Calculations on Cu7Ag2 [P-31m, no. 162] (+3% shear deformation between [0001] and [1-100]) with WC (remark: doubtful) yield a N(E) within ~0.2 eV of EF of 0.261 states/eV per atom.
With DFT (PBEsol), we obtain for GaNbCN [P-6m2] (on the lattice of ScNbCN) a N(E) within ~0.2 eV of EF of 0.558 states/eV per atom.
With optB88-vdW, we obtain for TiNb2Ir4Al [R-3m, no. 166] a N(E) within ~0.2 eV of EF of 0.741 states/eV per atom.
With LDA+SOC, we obtain for PtCu2Al3 [P-3m1] a N(E) within ~0.2 eV of EF of 0.245 states/eV per atom.
Calculations on L21 NbCo2Al with GAM yield a N(E) within ~0.2 eV of EF of 0.256 states/eV per atom, an average vF of 3.556 10⁵ m/s, a DOS spin polarization near EF of 92.27 % and a maximum local spin moment of 1.155 μ_B. In the lab, NbCo2Al (Fm-3m) shows an ordered moment of 0.67 μB (for Co).
With SG4, we obtain for W2Co2NiRh [C2, no. 5] ((001) in-plane biaxial strain of +0.8%) a N(E) within ~0.2 eV of EF of 1.063 states/eV per atom.
Calculations on YPd2Al3 [P6/mmm, no. 191] with r2SCAN meta-GGA yield a N(E) within ~0.2 eV of EF of 0.397 states/eV per atom.
With r2SCAN meta-GGA, we obtain for epsilon-trinickel nitride (under uniaxial strain of -3% in the [11-20] direction, other dimensions fixed) a N(E) within ~0.2 eV of EF of 0.541 states/eV per atom, a strain energy Es of 9.383 meV/atom and a uniaxial normal stress (compression negative) of -10.69 GPa.
Calculations on Rh3CuAl2 [P3m1, no. 156] with DFT-LDA yield a N(E) within ~0.2 eV of EF of 0.566 states/eV per atom.
Calculations on Co2AuSn [P4/mmm, no. 123] with MVS yield a N(E) within ~0.2 eV of EF of 1.165 states/eV per atom, an average vF of 2.536 10⁵ m/s, a DOS spin polarization near EF of -66.19 % and a maximum local spin moment of 1.394 μ_B.
With DFT (PBEsol), we obtain for Hf3B2N [P-3m1, no. 164] a N(E) within ~0.2 eV of EF of 0.250 states/eV per atom.
Calculations on Hf3Ta3Si4 [Amm2] (on the lattice of Ti3Ta3Si4) with LAK yield a N(E) within ~0.2 eV of EF of 0.244 states/eV per atom.
Calculations on Lu5SbBi4 [I4/m, no. 87] with r2SCAN meta-GGA yield a N(E) within ~0.2 eV of EF of 0.117 states/eV per atom.
With r2SCAN meta-GGA, we obtain for Hf8Zn [I4/mmm, no. 139] a N(E) within ~0.2 eV of EF of 0.873 states/eV per atom.
Calculations on TiPt3Al5 [Imm2] (+3% uniaxial strain along [100], other dimensions held) with OFR2 yield a N(E) within ~0.2 eV of EF of 0.579 states/eV per atom.
Calculations on Ti2Te3 [R-3, no. 148] ((10-10) in-plane biaxial strain of +1.5%) with DFT-LDA yield a N(E) within ~0.2 eV of EF of 0.803 states/eV per atom.